Formula & Space group & Case & Theory & Mean atomic volume [Å3/atom] & measured \\
\hline
InAlSc$_{6}$N$_{8}$ & No. 10 & -0.5% [010] uniaxial strain & DFT (PBE) & 11.3 & - \\
stannite ZnCu$_{2}$GeTe$_{4}$ & - & biaxially strained by +0.5% in the (001) plane & CHGNet 0.3.0 (machine-learned potential) & 28.1 & - \\
Ni$_{3}$PdGe$_{4}$ & No. 6 & external pressure of 10 GPa & DFT (PBE) & 13.7 & - \\
WLiO$_{3}$ & No. 221 & - & DFT (PBE) & 11.6 & - \\
Ti$_{3}$WSi$_{4}$ & No. 25 & external pressure of 4 GPa & PET-OMat-S (machine-learned potential) & 14.5 & - \\
Cu$_{3}$Te$_{2}$ & No. 99 & - & PET-OMat-S (machine-learned potential) & 19.8 & - \\
GeTiO$_{4}$ & No. 149 & biaxially strained by +0.5% in the (0001) plane & SevenNet-l3i5 (machine-learned potential) & 22.5 & - \\
HgZn3S4 & Pm & - & DFT (PBEsol) & 20.7 & - \\
wurtzite InSb & P63mc & +1% biaxial strain in the (11-20) plane & DFT (PBE) & 37.0 & unstrained InSb (F-43m): volume 33.98 Å³/atom (diffraction) \\
ordered SnSe$_{0.25}$Te$_{0.75}$ & No. 123 & biaxially strained by -3% in the (001) plane & DFT (PBE) & 30.2 & - \\
GaLuO$_{3}$ & No. 194 & -2.4% [1$\bar{1}$00] uniaxial strain & MACE-MPA-0+D3(BJ) (machine-learned potential) & 11.8 & - \\
V$_{2}$TiRuO$_{8}$ & No. 8 & - & DFT (PBEsol) & 11.4 & - \\
ordered In$_{0.5}$Ga$_{0.25}$Al$_{0.25}$As & Pmm2 & +3.6% biaxial strain in the (010) plane & DFT (PBEsol) & 26.7 & - \\
BiTaS2 & R-3m & - & PET-OMAD-S (machine-learned potential) & 19.4 & - \\
rutile-type tungsten dioxide & - & - & DFT (PBE) & 11.3 & WO2 (P21/c): volume 11.09 Å³/atom (diffraction) \\
HgPbO3 & R32 & +1% biaxial strain in the (0001) plane & r2SCAN meta-GGA & 14.8 & - \\